{"compound": "In3Sc2BN6", "space_group": "Cm", "method": "DFT-PBE", "volume per atom [Å3/atom]": 12.9}
{"compound": "silver phosphide", "space_group": "P63/mmc", "method": "SevenNet-l3i5 (machine-learned potential)", "E_f [eV per atom]": 0.15}
{"compound": "PbPdGd", "space_group": "P63/mmc", "method": "PBE+U", "magnetic moment [μB per atom]": 2.40}
{"compound": "V2NaO5", "space_group": "Cmcm", "method": "DFT-r2SCAN", "E_f [eV per atom]": -2.55}
{"compound": "Zn2CdTe3", "space_group": "P3m1", "system": "-1% uniaxial strain along [1-100]", "method": "PBEsol+D3", "hole effective mass mh* harmonically averaged over directions [m_e]": 0.159}
{"compound": "Al2SrB2S7", "space_group": "R32", "method": "PW91", "volume per atom [Å3/atom]": 27.1}
{"compound": "orthorhombic dinickel germanide", "system": "-1.5% biaxial strain in the (010) plane", "method": "DFT-PBE", "longest center-to-vertex distance in the Ni coordination polyhedron [Å]": 2.780, "out-of-plane strain ε⊥ for the (010) orientation [%]": 1.581}
{"compound": "Ru3CN2", "space_group": "Amm2", "method": "LAK", "remark": "doubtful: it includes the strain energy of another functional's geometry", "E_f [eV per atom]": 0.61}
{"compound": "NiCoGe2", "space_group": "Pmn21", "system": "+2% biaxial strain in the (001) plane", "method": "WC", "theoretical band gap Eg [eV]": 0.00}
{"compound": "dicalcium ruthenate", "space_group": "Cmce", "method": "DFT-PBEsol", "E_f [eV per atom]": -2.24}
{"compound": "ordered PbSe0.5Te0.5", "space_group": "R-3m", "system": "+2% biaxial strain in the (0001) plane, other dimensions held", "method": "DFT-PBEsol", "lowest ω_opt(Γ) (< 0 if imaginary) [cm-1]": 18.30}
{"compound": "PdNi3Sn2Si2", "space_group": "Pm", "system": "-1% biaxial strain in the (001) plane", "method": "WC", "volume per atom [Å3/atom]": 15.2}
{"compound": "Sn2N2S", "space_group": "P63/mmc", "method": "DFT-r2SCAN", "remark": "doubtful: so small a gap may close between the k-points", "theoretical band gap Eg [eV]": 0.05}
{"compound": "ordered K1.5Na0.5TeO3", "space_group": "P-3", "system": "-3.6% biaxial strain in the (0001) plane, other dimensions held", "method": "PBE+D3(BJ)", "me* [m_e]": 1.16}
{"compound": "Sn2SiGe3", "space_group": "P3m1", "system": "+2% biaxial strain in the (0001) plane", "method": "DFT-PBEsol", "out-of-plane strain ε⊥ for the (0001) orientation [%]": -0.910}
{"compound": "manganese telluride", "space_group": "Cmc21", "method": "vdW-DF2", "remark": "doubtful: the k-points may have missed a band edge, or a crossing of bands", "me* [m_e]": 1.91}
{"compound": "ordered W0.5Mo0.5O3", "space_group": "Pmn21", "system": "+2% biaxial strain in the (010) plane", "method": "HSE06@PBE", "theoretical band gap Eg [eV]": 3.32}
{"compound": "tin nitride", "space_group": "I-43d", "method": "DFT-PBE", "theoretical minimum vertical band gap [eV]": 0.237, "experiment": "Sn3N4 (γ, spinel, Fd-3m): band gap 1.55 eV"}
{"compound": "NiPt3Si4", "space_group": "Cmc21", "system": "-3% biaxial strain in the (001) plane", "method": "LAK", "density of states within about 0.4 eV of the Fermi energy [states/eV per atom]": 0.248}
{"compound": "TiCdO2Cl2", "space_group": "Pmm2", "method": "vdW-DF-cx", "remark": "doubtful", "hole effective mass mh* harmonically averaged over directions [m_e]": 1.278}
{"compound": "cesium hydride", "space_group": "Pm-3m", "method": "SevenNet-0 (machine-learned potential)", "volume per atom [Å3/atom]": 28.5, "experiment": "CsH (Fm-3m): volume 32.40 Å³/atom (diffraction)"}
{"compound": "ZrPI", "system": "freestanding sheet, +1% biaxial strain in its plane", "method": "DFT-r2SCAN", "remark": "doubtful", "electron affinity (EA) [eV]": 4.80}
{"compound": "cuprite cuprous oxide", "system": "+2.4% biaxial strain in the (110) plane", "method": "DFT (LDA)", "volume per atom [Å3/atom]": 12.2, "experiment": "unstrained Cu2O (Pn-3m): volume 12.97 Å³/atom (diffraction)"}
{"compound": "InCu2ScO4", "space_group": "P-3m1", "system": "+3% biaxial strain in the (0001) plane", "method": "MACE-MPA-0 (machine-learned potential)", "energy difference ΔE with respect to the unstrained lattice [meV atom⁻¹]": 14.04, "half-trace of the in-plane stress tensor (compression negative) [GPa]": 5.168}